SnO (Pmn21); GW (G0W0 from PBE); theoretical E_gap: 2.02 eV [expt.: SnO (P4/nmm): band gap = 0.7 eV]
orthorhombic LiAgS2 (Pnnm, orthorhombic); DFT-LDA; theoretical E_gap: 0.29 eV